Computed values

Compound & Space group & Method & Shear modulus [GPa] & Young's modulus [GPa] & experiment \\
\hline
MgSb$_{2}$S$_{4}$ & C2/m & r2SCAN+rVV10 & 11 & 30 & - \\
TiMn & Pm-3m & r²SCAN & 55 & 136 & - \\
Mn$_{3}$TaZr$_{3}$ & P6mm & r²SCAN & 59 & 149 & - \\
AcThPaO6 & Imm2 & r²SCAN & 73.2 & 194 & - \\
ScZnCH & R-3m & r²SCAN & 97 & 235 & - \\
AlH$_{6}$P$_{3}$O$_{12}$ & R3c & r2SCAN+rVV10 & 26 & 58 & - \\
TiWC2 & P63/mmc & r²SCAN & 224.8 & 546 & - \\
rock salt SnSb & Fm-3m & r2SCAN+rVV10 & 33.4 & 84.9 & - \\
antifluorite Mg$_{2}$Ge & Fm-3m & r²SCAN & 50 & 115 & shear modulus = 46.9 GPa (single crystal, isotropic average of measured single-crystal elastic constants) \\
AlCr$_{2}$TaC$_{2}$ & P6$_{3}$/mmc & r²SCAN & 113 & 280 & - \\
CuB2O4 & No. 122 & r2SCAN+U & 114 & 286 & - \\
NbTa$_{2}$Zr$_{6}$C$_{2}$N$_{7}$ & P6$_{3}$mc & r²SCAN & 173 & 432 & - \\
ScCuO$_{3}$ & R3c & r2SCAN+U & 78 & 204 & - \\
CoReTi$_{2}$ & Fm-3m & r²SCAN & 104 & 265 & - \\
Li$_{3}$B$_{4}$O$_{6}$N & Cc & r²SCAN & 142 & 344 & - \\
Ti$_{2}$O$_{3}$ & C2/c & r2SCAN+U & 76 & 203 & Ti2O3 (R-3c): shear modulus = 94.5 GPa \\
Ti$_{2}$Hf$_{2}$C$_{3}$ & C2/m & r²SCAN & 151 & 359 & - \\
CaLi$_{2}$F$_{4}$ & I422 & r2SCAN+rVV10 & 32 & 85 & - \\
SnTeS$_{4}$ & P2/m & r2SCAN+rVV10 & 19 & 48 & - \\
V$_{4}$Ga$_{2}$S$_{7}$ & C2/m & r²SCAN & 22 & 56 & - \\
LuCuO3 & R3c & r2SCAN+U & 66 & 172 & - \\
TcReHf$_{4}$Ba$_{6}$O$_{18}$ & P2/m & r²SCAN & 108 & 269 & - \\
CsCuNi3O8 & P63/mmc & r2SCAN+U & 28 & 72 & - \\
Ti$_{2}$HfO & Cmmm & r²SCAN & 108 & 264 & - \\